DFT results

[DFT-PBE] zincblende InP: enthalpy of formation = -0.3 eV per atom; vs lab value: formation enthalpy -88.7 kJ/mol (298 K)
[DFT-PBE] CdZn4STe4 [Imm2]: enthalpy of formation = -0.5 eV per atom
[DFT-r2SCAN] HfNbW4Zr2Si8 [#6]: enthalpy of formation = -0.4 eV per atom
[DFT-PBEsol] gamma′-AlNi3 [#221]: enthalpy of formation = -0.4 eV per atom; vs lab value: formation enthalpy -37.6 kcal/mol (Cu3Au type)
[SevenNet-l3i5 (machine-learned potential)] Zr2S3O [#26]: enthalpy of formation = -1.9 eV per atom
[PET-OMAD-S+D3(BJ) (machine-learned potential)] ordered SnSe0.75S1.25 [#8]: enthalpy of formation = -0.5 eV per atom
[vdW-DF-cx] TiSi [Cmmm] (remark: doubtful: it includes the strain energy of another functional's geometry): enthalpy of formation = -0.6 eV per atom; vs lab value: TiSi (Pnma): formation enthalpy -145 kJ/mol (direct reaction calorimetry)
[PET-OMat-S (machine-learned potential)] Li2CdSiGe2 [#160]: enthalpy of formation = -0.1 eV per atom
[vdW-DF] Li4MgHg2Ge [#160] (remark: doubtful: it includes the strain energy of another functional's geometry): enthalpy of formation = -0.3 eV per atom
[PET-MAD-S 1.6 (machine-learned potential)] PdSeS [Pca21]: enthalpy of formation = -0.3 eV per atom
[rev-vdW-DF2] MoTe2 [#11]: enthalpy of formation = -0.2 eV per atom; vs lab value: formation enthalpy -84 kJ/mol (powder, 298.15 K, quoted from O'Hare and Hope)
[MACE-MPA-0+D3(BJ) (machine-learned potential)] SnPt2S2Se4, sheet: enthalpy of formation = -0.3 eV per atom
[DFT-PBE] GeO2 [#96]: enthalpy of formation = -1.6 eV per atom; vs lab value: GeO2 (quartz form, P3121): formation enthalpy -540.1 kJ/mol (298 K)
[DFT-PBE] In3Al2As4Sb [#8] (remark: doubtful: it includes the strain energy of another functional's geometry): enthalpy of formation = -0.3 eV per atom
[PET-OMAD-S (machine-learned potential)] Bi2Sb2Te5Se, sheet: enthalpy of formation = -0.2 eV per atom
[PW91] ZnSiO3 [#12] (remark: doubtful: it includes the strain energy of another functional's geometry): enthalpy of formation = -2.0 eV per atom; vs lab value: ZnSiO3 (phase not stated): formation enthalpy -294.6 kcal/mol (298 K)
[DFT-PBE] Zn2Ni2TiSiO8 [#44] (remark: doubtful: it includes the strain energy of another functional's geometry): enthalpy of formation = -1.8 eV per atom
[DFT (LDA)] HfZr7N8 [C2/m] (remark: doubtful: it includes the strain energy of another functional's geometry): enthalpy of formation = -2.4 eV per atom
[rSCAN] GeBi2Te4 [#160], sheet, 1 layer (remark: doubtful: it includes the strain energy of another functional's geometry): enthalpy of formation = -0.2 eV per atom
[PET-OMat-S (machine-learned potential)] MnIrB4 [#25]: enthalpy of formation = -0.3 eV per atom
[PBE+D3(BJ)] NbWS4 [#8], sheet, 1 layer: enthalpy of formation = -1.0 eV per atom
[PBE+D3] theta-Al2O3 (remark: doubtful: it includes the strain energy of another functional's geometry): enthalpy of formation = -3.1 eV per atom; vs lab value: Al2O3 (corundum, R-3c): formation enthalpy -1675 kJ/mol
[PET-OMAD-S (machine-learned potential)] ordered InP0.5As0.5 [#160]: enthalpy of formation = -0.2 eV per atom
[DFT-r2SCAN] La2Zr2O7 [Fd-3m]: enthalpy of formation = -3.9 eV per atom; vs lab value: formation enthalpy -4102 kJ/mol (powder, 298 K, high-temperature oxide melt drop solution calorimetry)